Calculated properties

Q: What does MACE-MPA-0 (machine-learned potential) give for GaAlS3 (space group R-3c) (remark: without LO-TO splitting)?
A: The highest Γ-point phonon frequency is 384 cm^-1.

Task: estimate the DFT (PBEsol) result for CdPt2 (space group Fd-3m) (remark: doubtful).
Answer: D(E) averaged from about 0.2 eV below to about 0.2 eV above E_F 0.779 states/eV per atom

Task: estimate the HSE06@PBE result for a sheet of diarsenic trisulfide (As2S3).
Answer: calculated direct gap E_g,dir 1.918 eV

Task: estimate the MACE-MPA-0 (machine-learned potential) result for Sn7Ge (space group Cm).
Answer: Voigt–Reuss–Hill shear modulus 15.85 GPa, E_VRH 41.97 GPa, Poisson's ratio (Voigt–Reuss–Hill average) 0.324, H_V (empirical estimate) 2.394 GPa, isotropic aggregate V_P 3.317 km s⁻¹ and v_t (polycrystal) 1.694 km s⁻¹

In experiments on unstrained Mg2SiO4 (spinel, Fd-3m), the highest zone-centre phonon is 837 cm⁻¹ (powder, micro-Raman).
Task: estimate the rigid-ion Morse (force field) result for Mg2SiO4 (space group P-3m1) (+2% uniaxial strain along [0001]) (remark: without LO-TO splitting).
Answer: highest Γ-point phonon frequency 884 cm^-1

Experiment gives CuScO2 (phase not stated) an optical gap of 3.3 eV.
Task: estimate the DFT (LDA) result for 2H-CuScO2 (space group P63/mmc).
Answer: calculated VBM–CBM gap 2.43 eV

Q: What does DFT (LDA) give for Li2GeS3 (space group Cc)?
A: The electron band mass is 0.52 m0.

Task: estimate the PET-MAD-S 1.6 (machine-learned potential) result for CdZnS2 (space group P3m1).
Answer: mean atomic volume 22.4 A^3/atom

Q: What does RPBE give for NbCrN (space group P4/nmm) (remark: doubtful: it includes the strain energy of another functional's geometry)?
A: The formation energy per atom is -0.66 eV/atom.

Q: What does Stillinger-Weber (force field) give for HgZnS2 (space group P3m1)?
A: The Voigt–Reuss–Hill shear modulus is 28.10 GPa, the E_VRH is 76.08 GPa, the elastic stiffness c11 is 130.3 GPa, the elastic stiffness c12 is 67.37 GPa, the elastic stiffness c13 is 63.93 GPa and the elastic stiffness c33 is 130.1 GPa.

Q: What does rev-vdW-DF2 give for CdAl2SnO6 (space group P-3m1)?
A: The mean atomic volume is 11.8 A^3/atom.

As measured, unstrained Al2O3 (Pna21) has a volume of 9.03 Å³/atom (diffraction).
Task: estimate the DFT (PBE) result for Al2O3 (space group Pna21) (-1.2% biaxial strain in the (010) plane).
Answer: mean atomic volume 9.1 A^3/atom

Measurements on unstrained HfO2 (phase not stated) find a density of 10.2 g/cm³.
Task: estimate the DFT (PBEsol) result for rutile hafnium dioxide (-3% uniaxial strain along [100]).
Answer: lattice constant c 3.209 Å, ρ_calc 9.522 g/cc, nearest-neighbor distance averaged over all atoms 2.068 Å, distance from oxygen to the closest atom in its first coordination shell 2.068 Å, longest center-to-vertex distance in the O coordination polyhedron 2.076 Å and mean ε_trans 1.123 %

Experimentally, Si0.5Ge0.5 (diamond-type random alloy, Fd-3m) has a highest zone-centre phonon of 490 cm⁻¹ (film, 300 K, Raman scattering).
Q: What does DFT (PBEsol) give for wurtzite SiGe (space group P63mc) (-2.4% biaxial strain in the (0001) plane) (remark: without LO-TO splitting)?
A: The highest Γ-point phonon frequency is 423 cm^-1.

Task: estimate the HSE06@PBE result for Cd4SeS3 (space group P-43m).
Answer: calculated direct gap E_g,dir 1.763 eV

Q: What does LAK give for YMo4N5 (space group P4/mmm)?
A: The D(E) averaged from about 0.2 eV below to about 0.2 eV above E_F is 0.699 states/eV per atom.

Q: What does DFT (PBEsol) give for In3Al2As4Sb (space group Cm)?
A: The lattice constant a is 22.03 Å, the b lattice parameter is 4.256 Å, the lattice constant c is 6.010 Å, the ρ_calc is 5.019 g/cc, the nearest-neighbor distance averaged over all atoms is 2.542 Å and the β (conventional cell) is 105.6 degrees.

Task: estimate the DFT (r2SCAN) result for ZrSi2O6 (space group C222) (at 3 GPa).
Answer: longest center-to-vertex distance in the O coordination polyhedron 1.609 Å and volume change -2.838 %

Task: estimate the DFT (PBEsol) result for ZnMnS2 (space group Cm).
Answer: mean atomic volume 19.5 A^3/atom

Task: estimate the PBE+D3(BJ) result for Sr2PbSnF8 (space group P4mm).
Answer: ρ_calc 5.528 g/cc, nearest-neighbor distance averaged over all atoms 2.305 Å, lattice constant a 4.401 Å, lattice constant c 10.13 Å and average distance from the Sr site to its first coordination shell 2.757 Å

In the lab, ZrSiO4 (phase not stated) shows a band gap of 6.5 eV (approximate).
Task: estimate the PBE0 result for zirconium(IV) silicate (ZrSiO4) (space group Cmmm).
Answer: calculated VBM–CBM gap 3.80 eV

Q: What does DFT (PBEsol) give for Ga6AlP3As4 (space group R3m)?
A: The harmonic mean of the directional hole effective masses is 0.164 m0.

Task: estimate the PBEsol+D3 result for SiGe3O8 (space group Immm).
Answer: electron band mass 0.27 m0

In experiments on unstrained SnSe2 (P-3m1), the volume is 25.74 Å³/atom (diffraction).
Q: What does r2SCAN+rVV10 give for 1T-stannic selenide (space group P-3m1) (+1% biaxial strain in the (0001) plane)?
A: The mean atomic volume is 26.7 A^3/atom.